DFT-LDA run on rhombohedral AlGaO₃ (R3̄), +3% biaxial strain parallel to (0001), zero out-of-plane strain finished: computed direct band gap = 3.362 eV; vs observed: AlGaO3 (alloy, R-3c): band gap = 6.45 eV (film, XPS energy-loss onset)
GGA-PBE run on trigonal BeZnSeTe (P3m1) finished: effective mass of electrons = 0.20 m₀
LDA+SOC run on WMoTe4 (P-6m2) finished: hole eff. mass (directional harmonic avg.) = 0.401 m₀
PET-OMat-S (machine-learned potential) run on orthorhombic Cs₄Sn₃S₃ (Fmm2) finished: ΔEf = -0.63 eV atom⁻¹
PET-OMAD-S (machine-learned potential) run on Hf2ZrCN2 (Imm2), +2% biaxial strain in the (001) plane finished: average volume per atom = 12.1 Å³/atom
RPBE run on cubic perovskite TlNiF₃ finished: ΔEf = -1.88 eV atom⁻¹
r²SCAN run on orthorhombic CoNi₂Si₆ (Immm), under uniaxial strain of -1% in the [010] direction finished: average volume per atom = 12.7 Å³/atom
GGA-PBE run on tetragonal ordered AlP₀.₅As₀.₅ (P4̄m2) finished: average volume per atom = 22.2 Å³/atom
r²SCAN+SOC run on trigonal GeSi₁₁ (P3m1), in the unit cell of SnSi₁₁ finished: computed VBM–CBM gap = 0.76 eV
MACE-MPA-0 (machine-learned potential) run on hexagonal SrAu₅ (P6/mmm) finished: min. optical phonon freq. at Γ (imag. as negative) = 40.21 1/cm
Stillinger-Weber (force field) run on wurtzite zinc telluride (P6₃mc) finished: C44 = 18.49 GPa, ν_VRH = 0.327, longitudinal acoustic velocity (polycrystalline average) = 3.719 km s⁻¹, polycrystalline shear wave velocity = 1.887 km s⁻¹, ΘD (elastic) = 206.5 K; vs observed: ZnTe (F-43m): Poisson's ratio = 0.31, longitudinal speed of sound = 3.8 km/s (298 K), Debye temperature = 225 K (from low-temperature elastic constants, on a single crystal)
r²SCAN+rVV10 run on monoclinic ordered Sn₀.₇₅Ge₀.₂₅Se (Pm), +0.5% equibiaxial strain in (001) finished: largest Sn–ligand distance in the first coordination shell = 2.797 Å, ε⊥ (normal to the (001) plane) = -0.302 %
DFT-LDA run on SnGe3O8 (C2/m) finished: hole eff. mass (directional harmonic avg.) = 1.305 m₀
GGA-PBE run on monoclinic GeSi₂N₄ (Cc), -3% biaxial strain parallel to (001), zero out-of-plane strain finished: mean nearest-neighbour distance = 1.731 Å, minimum first-shell distance around Ge = 1.800 Å, largest Ge–ligand distance in the first coordination shell = 1.824 Å
GGA-PBE run on orthorhombic Ni₂AlAs (Pmc2₁), +3% equibiaxial strain in (100) finished: density of states within about 0.2 eV of the Fermi energy = 0.378 states/eV per atom
PBE0 run on monoclinic germanium(IV) oxide (C2/c) finished: computed VBM–CBM gap = 6.29 eV; vs observed: GeO2 (amorphous): optical gap = 5.6 eV (absorption edge, fused glass)